Computed values

According to GFN1-xTB (tight binding), CuPt-ordered GaP0.5As0.5 [R3m] has a bulk modulus of 63 GPa.
At the PET-MAD-S 1.6+D3(BJ) (machine-learned potential) level, ZrCl4 [P2/c] (uniaxial strain ∥ [100]: +1.2%) shows a volume of 27.5 Å³ per atom. In experiments on unstrained ZrCl4 (P2/c), the volume is 27.82 Å³/atom (diffraction).
At the PBEsol level, ordered Zr0.25Hf0.75Si [Pm] shows a formation energy of -0.95 eV per atom.
At the PBE+D3(BJ) level, quartz (SiO2) [P3_221] (remark: doubtful) shows a hole mass (harmonic mean over directions) of 3.083 m_e.
According to rVV10, PbSnBr4 [P4/nmm] has a volume of 31.2 Å³ per atom.
At the GFN1-xTB (tight binding) level, GeSi5C6 [P3m1] (at 6 GPa) shows an electron effective mass of 0.63 electron masses.
According to PBEsol, 6H-SiC [P63mc] has an energy relative to the P3m1 structure of -0.24 meV/atom.
According to PBE, FePd2Pt [Pmmm] (on the lattice of FeCo2Pt) has a magnetic moment of 0.86 μB per atom.